When CrCoAs [P4/nmm] is calculated with DFT-LDA, the total magnetic moment per atom is 0.62 μ_B/atom. We ran revPBE on B2 CuTi [Pm-3m] (remark: doubtful) and found that its total magnetic moment per atom is 0.45 μ_B/atom. We ran revPBE on NiMnBa$_{2}$O$_{6}$ [P4/mmm] (+0.5% uniaxial strain along [110]) and found that its total magnetic moment per atom is 0.40 μ_B/atom. We ran PBE+U on VCuOTe [P4/nmm] and found that its total magnetic moment per atom is 0.52 μ_B/atom. We ran rev-vdW-DF2 on FeBrI [R3m] and found that its total magnetic moment per atom is 0.00 μ_B/atom. When ordered CoGe$_{0.4}$Si$_{0.6}$ [C2/m] is calculated with DFT (PBE), the total magnetic moment per atom is 0.17 μ_B/atom. When Sr2MnFeO6 [P4/mmm] is calculated with PW91, the total magnetic moment per atom is 0.70 μ_B/atom. When B2 ZnMn [Pm$\bar{3}$m] is calculated with PW91, the total magnetic moment per atom is 0.00 μ_B/atom. We ran DFT (PBEsol) on NbTiS$_{4}$ [I4$_{1}$/a] (remark: doubtful) and found that its total magnetic moment per atom is 0.15 μ_B/atom. Experimentally, unstrained TiNiO3 (R-3) has a saturation moment per atom of 0.446 μB (in a saturating field, 1.5 K, pulsed-field magnetisation). When ilmenite TiNiO$_{3}$ [R$\bar{3}$] (-1.2% uniaxial strain along [1-100]) is calculated with DFT (PBE), the total magnetic moment per atom is 0.40 μ_B/atom. We ran DFT (PBEsol) on PdCo2Ni [P21/m] (-1% biaxial strain in the (100) plane) and found that its total magnetic moment per atom is 1.08 μ_B/atom. We ran r2SCAN meta-GGA on ReMo$_{2}$S$_{5}$Se [P3m1] and found that its total magnetic moment per atom is 0.09 μ_B/atom.